compound  space group  system  functional  remark  result  expt.
monoclinic In8TeSeS6  Cm  -1.5% isotropic strain within the (010) plane  PBE  -  hole mass (harmonic mean over directions) 0.794 m_e  -
simple cubic Bi  -  -  vdW-DF-cx  -  volume 33.9 Å³ per atom  Bi (R-3m): volume = 35.39 Å³/atom (diffraction)
orthorhombic Cu2NiO4  Imma  -1.5% isotropic strain within the (001) plane  MACE-MPA-0 (machine-learned potential)  doubtful: it relaxed to a cell whose proportions differ from the given one's by over 8%  volume 10.1 Å³ per atom  -
In8Te4Se3S  -  nanosheet, biaxial in-plane strain ε = +1.5%  PBEsol  -  electron effective mass 0.18 electron masses  -
orthorhombic PbSi2N4  Imma  -  GFN1-xTB (tight binding)  -  electron effective mass 0.27 electron masses  -
rhombohedral AuCrO2  R-3m  -  PBE0  not the ground state  magnetic moment 0.75 μB per atom  -
Hg4SnSeTe4  R3m  on the lattice of Pb4SnSeTe4  PBEsol  -  calculated band gap 0.00 eV  -
Ba3GeTe4  Pm-3m  -  PBEsol  -  bulk modulus 34 GPa  -
orthorhombic Ag2CuSn  Pmm2  -  LDA  -  lowest optical phonon at the zone centre (negative if imaginary) 76.68 cm⁻¹  -
YSc2Ga3N6  C2  -  PBEsol  -  shortest distance from N to its first shell of neighbours 2.051 Å; longest distance from N to its first shell of neighbours 2.331 Å  -
SnBiGaTe4  -  nanosheet  PBE  doubtful  work function 4.72 eV  -
cubic Cs2LiInCl6  Fm-3m  -  HSE03  -  calculated band gap 3.88 eV  -
tetragonal Cs2ZrF4Br2  P4/mmm  -  PET-MAD-S 1.6 (machine-learned potential)  -  lowest optical phonon at the zone centre (negative if imaginary) 36.66 cm⁻¹  -
orthorhombic GdFe4Ge2  Pnnm  -  PBE+U  -  largest spin moment on one atom 6.970 μB  -
tetragonal TaCoNiSi2  I-4m2  -  SevenNet-0 (machine-learned potential)  doubtful: it relaxed to a cell whose proportions differ from the given one's by over 8%; without LO-TO splitting  highest zone-center phonon 510 cm⁻¹  -
Ag2Cu3Al3  C2/m  at 4 GPa  r2SCAN  -  volume 13.8 Å³ per atom  -